DFT results

When intermetallic MnRhAu in No. 129 is calculated with DFT (r2SCAN), the average volume per atom is 15.4 Å³/atom.
When intermetallic Ti3Ga in No. 139 is calculated with DFT-PBEsol, the average volume per atom is 15.7 Å³/atom. Experiment gives Ti3Ga (P63/mmc) a volume of 16.54 Å³/atom (diffraction).